Calculated properties

Q: What does r2SCAN+SOC give for AgHg2InSe3S in Cm?
A: The mean atomic volume is 28 Å³ per atom.

Q: What does mBEEF give for Ca2YS3 in P-3m1 (+3% uniaxial deformation along [0001])?
A: The mean atomic volume is 23 Å³ per atom.

Q: What does DFT-r2SCAN give for ordered BaS0.25Se0.75 in Cmmm ((100) biaxial strain, ε = +2.4%)?
A: The mean atomic volume is 37 Å³ per atom.

Task: estimate the PET-OMAD-S (machine-learned potential) result for pyrite-type platinum dibismuthide.
Answer: mean atomic volume 25 Å³ per atom
When it is measured, the volume is 25.09 Å³/atom (diffraction).

Task: estimate the r2SCAN+rVV10 result for LaMnNbO6 in P312.
Answer: mean atomic volume 13 Å³ per atom

Task: estimate the DFT-r2SCAN result for B4AsP3 in Cm.
Answer: mean atomic volume 12 Å³ per atom

Q: What does DFT-PBEsol give for Ca3SiO in Imma?
A: The mean atomic volume is 20 Å³ per atom.
In the lab, Ca3SiO (Pnma) shows a volume of 20.98 Å³/atom (diffraction).

Task: estimate the DFT-PBEsol result for PtAgIn6 in P-6m2.
Answer: mean atomic volume 23 Å³ per atom

Task: estimate the DFT-HSE06 result for CoNi3Ga4Ge4 in I-42m (-1.2% uniaxial deformation along [110]).
Answer: mean atomic volume 14 Å³ per atom

Q: What does HSE06+D3(BJ) give for iodyl fluoride (IO2F) in Cc (remark: doubtful: it relaxed to a cell whose proportions differ from the given one's by over 8%)?
A: The mean atomic volume is 16 Å³ per atom.

Q: What does DFT-HSE06 give for CsAuCaTe2 in Cmme?
A: The mean atomic volume is 41 Å³ per atom.

Q: What does r2SCAN+SOC give for Ag2SnGeBr6 in R3 (-3% uniaxial strain along [0001])?
A: The mean atomic volume is 32 Å³ per atom.

Task: estimate the rVV10 result for SnCl3 in C2/m (under 8 GPa pressure) (remark: doubtful: the cells may differ in a second way, such as a distortion that only some of them made, so their differences needn't come from the stated change).
Answer: mean atomic volume 23 Å³ per atom

Task: estimate the DFT-PBEsol result for PdNiSi4 in R-3m.
Answer: mean atomic volume 14 Å³ per atom

Q: What does HISS give for La2CuAl7 in P4mm?
A: The mean atomic volume is 20 Å³ per atom.

Q: What does DFT-PBEsol give for NiAuIn2 in R3m?
A: The mean atomic volume is 19 Å³ per atom.

Task: estimate the r2SCAN+D4 result for ordered In0.25Al0.75As in Amm2.
Answer: mean atomic volume 24 Å³ per atom

Q: What does vdW-DF-C09 give for zirconium monotelluride (ZrTe) in P-6m2?
A: The mean atomic volume is 24 Å³ per atom.
Experimentally, it has a volume of 23.63 Å³/atom (diffraction).

Q: What does optB86b-vdW give for tantalum tetrafluoride (TaF4) in I4/mmm?
A: The mean atomic volume is 13 Å³ per atom.

Q: What does DFT-PBEsol give for Al5P3NSb in R3m?
A: The mean atomic volume is 20 Å³ per atom.

Task: estimate the DFT-r2SCAN result for rutile tin dioxide (-3% uniaxial deformation along [110]).
Answer: mean atomic volume 12 Å³ per atom
As measured, unstrained SnO2 (P42/mnm) has a volume of 11.92 Å³/atom (diffraction).

Task: estimate the LAK result for Ta2Ag in I4/mmm.
Answer: mean atomic volume 19 Å³ per atom

Q: What does DFT (LDA) give for PtZn2Cu in Cmmm?
A: The mean atomic volume is 13 Å³ per atom.

Q: What does GFN1-xTB (tight binding) give for InGa2P2As in I-4m2 (at 1.5 GPa)?
A: The mean atomic volume is 23 Å³ per atom.